{"formula": "InAl3Ag4Te8", "sg": "#5", "xc": "r2SCAN meta-GGA", "average distance from In to its 4 nearest neighbors [Å]": 2.801, "average distance from Al to its 4 nearest neighbors [Å]": 2.640}
{"formula": "WSSe", "sg": "P-6m2", "case": "Nb substituting for W (next to 6 S), 1 in 8", "xc": "PET-OMAD-S+D3(BJ) (machine-learned potential)", "substitution energy [eV]": -1.14}
{"formula": "AlGa2In2As5", "sg": "#160", "xc": "DFT (PBE)", "cell parameter a [Å]": 4.185, "length of lattice vector c [Å]": 51.40}
{"formula": "PtSnS4", "sg": "#12", "xc": "MS2", "theoretical Eg (direct) [eV]": 1.592}
{"formula": "RuOsB4 (110)", "sg": "#25", "case": "9.7 Å thick layer", "xc": "DFT (PBEsol)", "electronic DOS in a window of about ±0.2 eV centered on the Fermi energy [states/eV per atom]": 0.310}
{"formula": "IrTi3Si4", "sg": "#6", "xc": "DFT-LDA", "bulk modulus [GPa]": 178}
{"formula": "AlGaIn2As4", "sg": "#160", "xc": "r2SCAN meta-GGA", "cell parameter a [Å]": 4.164, "length of lattice vector c [Å]": 40.89}
{"formula": "hcp Ni", "xc": "MACE-MPA-0 (machine-learned potential)", "mean atomic volume [Å^3/atom]": 10.9, "lab value": "Ni (Fm-3m): volume 10.94 Å³/atom (293 K, diffraction)"}
{"formula": "Bi2SeTe2", "sg": "#160", "case": "2D sheet, 1 layer thick", "xc": "HSE06 hybrid DFT", "remark": "doubtful", "ionization potential [eV]": 6.25}
{"formula": "MnSb", "sg": "P63/mmc", "xc": "DFT (PBEsol)", "mean atomic volume [Å^3/atom]": 18.8, "lab value": "volume 21.57 Å³/atom (diffraction)"}
{"formula": "EuGe2-type CaSi2", "sg": "P-3m1", "case": "(11-20) surface, 7.8 Å film", "xc": "DFT (PBEsol)", "mean nearest-neighbour (NN) spacing [Å]": 2.622, "film thickness t from the outermost nuclear positions [Å]": 6.301, "shortest interatomic distance [Å]": 2.306}
{"formula": "rock-salt LiCl", "sg": "Fm-3m", "case": "(110) surface, 8.9 Å film", "xc": "LAK", "ionization potential [eV]": 7.07}
{"formula": "SnSc2GeSb2Te8", "sg": "#21", "xc": "DFT (PBE)", "theoretical energy band gap [eV]": 0.00}
{"formula": "W2S3Se", "sg": "#8", "case": "2D sheet, layer count 2", "xc": "HSE06 hybrid DFT", "remark": "doubtful", "E_vac − E_CBM [eV]": 3.30}
{"formula": "beta-Ga2O3 (100)", "case": "11.8 Å thick layer", "xc": "PBE+D3(BJ)", "theoretical energy band gap [eV]": 2.38, "lab value": "bulk Ga2O3 (β, C2/m): optical gap 4.7 eV (single crystal, (100) face, UV transmission)"}
{"formula": "AlInN2 (100)", "sg": "#31", "case": "6.6 Å thick layer", "xc": "HSE06@PBE", "theoretical Eg (direct) [eV]": 2.422, "lab value": "Al0.5In0.5N (alloy, wurtzite, P63mc): optical gap 2.56 eV (film, sputtered on sapphire, degenerate n-type 10^20-10^21 cm-3, Burstein-Moss shifted)"}